Simulation summary

Formula & Symmetry & System & experimental value & Theory & Remark & Result \\
\hline
AuCu3-type YIn$_3$ & Pm-3m, No. 221 & - & - & WC & doubtful & DOS within ~0.4 eV of E$_F$ 0.389 states/eV per atom \\
trigonal ordered Ge$_{0.5}$SiSn$_{0.5}$C & P3m1, No. 156 & neutral Sn vacancy, 24-atom supercell & - & DFT-PBEsol & - & DOS within ~0.4 eV of E$_F$ 0.231 states/eV per atom \\
monoclinic ordered NiGe$_{0.25}$Si$_{0.75}$ & Pm, No. 6 & - & - & DFT-r2SCAN & - & DOS within ~0.4 eV of E$_F$ 0.275 states/eV per atom \\
C14 Laves phase TiFe$_2$ & - & - & ordered moment = 1.4 μB (for Fe, the largest, on the 6h site, at 4 K) & RPBE & doubtful & DOS within ~0.4 eV of E$_F$ 1.111 states/eV per atom; spin polarisation near the Fermi level -8.25 %; largest on-site spin moment 1.536 Bohr magnetons \\
Ti3Ta3Al2C4 & P-3m1 & Mo substituting for Ta (6-fold site), 1 in 12 & - & RPBE & - & DOS within ~0.4 eV of E$_F$ 0.303 states/eV per atom \\
cubic CuAu$_7$ & Fm-3m, No. 225 & Ni atom occupying an Au lattice site (next to 12 Au), x_Ni = 3.57% & - & optB88-vdW & - & DOS within ~0.4 eV of E$_F$ 0.355 states/eV per atom \\
orthorhombic AgAl & Pmmn, No. 59 & neutral H interstitial defect, biaxially strained by -1.2% in the (010) plane, cell of 32 atoms & - & RPBE & - & DOS within ~0.4 eV of E$_F$ 0.270 states/eV per atom \\
D023 Pd$_3$Tl & - & neutral Pd vacancy (site 1 of 3), 32-atom supercell & - & DFT-r2SCAN & - & DOS within ~0.4 eV of E$_F$ 0.383 states/eV per atom \\
orthorhombic W$_3$Ge$_2$Si$_4$ & Fmm2, No. 42 & neutral Ge-on-Si antisite (next to 5 Si and 5 W), 27-atom supercell & - & DFT-PBEsol & - & DOS within ~0.4 eV of E$_F$ 0.177 states/eV per atom \\
Sn3SiGe2 & Imm2 & As substituting for Ge (next to 2 Ge and 2 Sn), 25% As & - & DFT (LDA) & - & DOS within ~0.4 eV of E$_F$ 0.221 states/eV per atom \\
Mo₃ReS₈ & Pmm2, #25 & substitutional chlorine impurity at the sulfur site (site 4 of 4), doped with 6.25% chlorine & - & GFN1-xTB (tight binding) & doubtful: it relaxed to a cell whose proportions differ from the given one's by over 8% & DOS within ~0.4 eV of E$_F$ 0.338 states/eV per atom \\
In3NPAs & P3m1 & C substituting for N, 1 in 4 & - & DFT-PBE & - & DOS within ~0.4 eV of E$_F$ 0.150 states/eV per atom \\
tetragonal HfVSi & P4/nmm, No. 129 & - & - & SCAN & - & DOS within ~0.4 eV of E$_F$ 0.455 states/eV per atom \\
tetragonal Rh$_2$Ni$_3$Al$_{10}$ & P4/mmm, No. 123 & - & - & DFT-PBEsol & - & DOS within ~0.4 eV of E$_F$ 0.429 states/eV per atom \\
hexagonal TaPbSe$_2$ & P-6m2, No. 187 & - & - & DFT (LDA) & doubtful & DOS within ~0.4 eV of E$_F$ 0.337 states/eV per atom \\
bcc vanadium metal & - & Mo at a substitutional site, 1 out of 32 & - & DFT-PBE & - & DOS within ~0.4 eV of E$_F$ 1.578 states/eV per atom \\
monoclinic tungsten monoboride (WB) & C2/c, No. 15 & neutral O interstitial defect, 32-atom supercell & - & DFT-PBE & - & DOS within ~0.4 eV of E$_F$ 0.310 states/eV per atom \\
hexagonal HfRe$_2$ & P6$_3$/mmc, No. 194 & neutral Re vacancy (site 1 of 2), 36-atom supercell & - & DFT-PBEsol & - & DOS within ~0.4 eV of E$_F$ 0.849 states/eV per atom \\
orthorhombic TiVSi$_2$ & Pmm2, No. 25 & - & - & DFT (LDA) & - & DOS within ~0.4 eV of E$_F$ 0.640 states/eV per atom \\
orthorhombic elemental phosphorus (P) & Cmce, No. 64 & S at a substitutional site, 1 out of 24 & - & PBE+D3(BJ) & - & DOS within ~0.4 eV of E$_F$ 0.161 states/eV per atom \\
orthorhombic RuIr$_2$VO$_8$ & Cmm2, No. 35 & neutral O vacancy (site 3 of 4), 24-atom supercell & - & DFT-PBE & - & DOS within ~0.4 eV of E$_F$ 0.591 states/eV per atom; spin polarisation near the Fermi level 13.80 %; total spin magnetic moment of the cell 1.474 Bohr magnetons; largest on-site spin moment 0.632 Bohr magnetons \\
trigonal HfZr$_2$N$_3$ & P-3m1, No. 164 & O atom occupying a N lattice site (next to 6 Zr), x_O = 16.7% & - & DFT-PBEsol & - & DOS within ~0.4 eV of E$_F$ 0.337 states/eV per atom \\
orthorhombic ordered W$_{0.5}$Mo$_{0.5}$Te$_2$ & Pmn2$_1$, No. 31 & - & - & DFT (LDA) & - & DOS within ~0.4 eV of E$_F$ 0.323 states/eV per atom \\
WGeSi & I4mm & Sn substituting for Ge, 1 in 9 & - & DFT-r2SCAN & - & DOS within ~0.4 eV of E$_F$ 0.154 states/eV per atom \\
monoclinic WTaSTe$_3$ & Pm, No. 6 & - & - & DFT-PBEsol & - & DOS within ~0.4 eV of E$_F$ 0.424 states/eV per atom \\
t-platinum dibismuthide & - & Pb atom occupying a Bi lattice site (site 1 of 3), x_Pb = 5.56% & - & DFT-r2SCAN & - & DOS within ~0.4 eV of E$_F$ 0.391 states/eV per atom \\
monoclinic YTh$_3$P$_8$ & Pm, No. 6 & - & - & DFT-PBEsol & - & DOS within ~0.4 eV of E$_F$ 0.386 states/eV per atom \\
rhombohedral Ti$_3$HfCN$_3$ & R3m, No. 160 & Zr atom occupying a Hf lattice site, 1 out of 4 & - & DFT-PBEsol & - & DOS within ~0.4 eV of E$_F$ 0.342 states/eV per atom \\
trigonal SnSi$_2$Ge$_3$ & P3m1, No. 156 & S atom occupying a Ge lattice site (next to 1 Ge and 3 Sn), 1 out of 12 & - & DFT-PBE & - & DOS within ~0.4 eV of E$_F$ 0.224 states/eV per atom \\
Hf5NbCN5 & P3m1 & - & - & DFT-PBEsol & - & DOS within ~0.4 eV of E$_F$ 0.291 states/eV per atom \\
tetragonal Ca$_3$LaSi$_8$ & P-4m2, No. 115 & - & - & DFT-PBE & - & DOS within ~0.4 eV of E$_F$ 0.303 states/eV per atom \\
tetragonal copper thiochromite (CuCr$_2$S$_4$) & I4$_1$/amd, No. 141 & - & - & DFT-r2SCAN & - & DOS within ~0.4 eV of E$_F$ 0.334 states/eV per atom; spin polarisation near the Fermi level 71.38 %; largest on-site spin moment 2.603 Bohr magnetons \\